Calculated properties

ThNi2H2 (space group P6/mmm)
functional: SevenNet-0 (machine-learned potential)
G_Hill: 30.39 GPa
E_VRH: 85.04 GPa
c11: 219.6 GPa
c12: 163.5 GPa
c13: 80.05 GPa
c33: 201.5 GPa

rhombohedral Co₃GePtS₂ (space group R3̄m, no. 166)
functional: MACE-MPA-0 (machine-learned potential)
G_Hill: 36.60 GPa
E_VRH: 99.06 GPa
c11: 151.3 GPa
c12: 82.10 GPa
c13: 96.35 GPa
c33: 164.4 GPa

monoclinic Cl₄F₄HfZr (space group P2, no. 3)
functional: LDA
G_Hill: 10.88 GPa
E_VRH: 28.78 GPa

tetragonal KO₆Sn₂Y (space group P4/mmm, no. 123)
functional: MACE-MPA-0 (machine-learned potential)
G_Hill: 87.69 GPa
E_VRH: 220.9 GPa
c11: 279.8 GPa
c12: 72.85 GPa
c13: 91.47 GPa
c33: 308.8 GPa

monoclinic Ge₂Sc₂Te₅ (space group Cm, no. 8)
functional: SevenNet-0 (machine-learned potential)
G_Hill: 18.30 GPa
E_VRH: 46.79 GPa
Hill-averaged Poisson ratio: 0.278
polycrystalline longitudinal sound velocity: 3.316 km/s
shear sound speed (polycrystalline): 1.838 km/s
Debye temperature from elastic wave velocities: 196.8 K

trigonal SeTe₂Zn₃ (space group P3m1, no. 156)
functional: Stillinger-Weber (force field)
G_Hill: 28.33 GPa
E_VRH: 74.83 GPa
c11: 114.9 GPa
c12: 54.38 GPa
c13: 45.40 GPa
c33: 107.5 GPa

tetragonal CNNbTi (space group P4/mmm, no. 123)
functional: PET-OMat-S (machine-learned potential)
G_Hill: 171.9 GPa
E_VRH: 429.9 GPa
c11: 497.3 GPa
c12: 218.3 GPa
c13: 136.3 GPa
c33: 609.2 GPa
experiment: CNNbTi (alloy, Fm-3m): Young's modulus 460 GPa (sound velocity)

rhombohedral AsCdPSn (space group R3m, no. 160)
functional: PET-OMat-S (machine-learned potential)
G_Hill: 21.26 GPa
E_VRH: 55.25 GPa
c11: 85.19 GPa
c12: 37.75 GPa
c13: 22.46 GPa
c33: 79.07 GPa

trigonal MgN₂Si (space group P3m1, no. 156)
functional: PBE
G_Hill: 82.14 GPa
E_VRH: 208.4 GPa
c11: 285.2 GPa
c12: 103.7 GPa
c13: 64.48 GPa
experiment: MgN2Si (Pna21): shear modulus 113 GPa (powder), Young's modulus 281 GPa (ceramic)

double perovskite Ba₂MgO₆Te
functional: SevenNet-l3i5 (machine-learned potential)
G_Hill: 71.79 GPa
E_VRH: 175.7 GPa
c11: 176.6 GPa
c12: 70.55 GPa
c44: 87.97 GPa
Hill-averaged Poisson ratio: 0.224

Cu
functional: LDA
remark: doubtful
G_Hill: 65.77 GPa
E_VRH: 177.7 GPa
c11: 243.4 GPa
c12: 175.9 GPa
c44: 102.5 GPa
Hill-averaged Poisson ratio: 0.351
experiment: shear modulus 46 GPa (99.90% pure), Young's modulus 130 GPa (fcc, 298 K), C11 176.2 GPa (0 K, adiabatic), C12 121.4 GPa (single crystal, 300 K), C44 75.6 GPa (single crystal, 300 K, ultrasonic pulse-echo), Poisson's ratio 0.34 (isotropic)

Ca4P2O (space group I4/mmm)
functional: LDA
G_Hill: 49.04 GPa
E_VRH: 119.2 GPa
c11: 157.0 GPa
c12: 22.28 GPa
c13: 32.89 GPa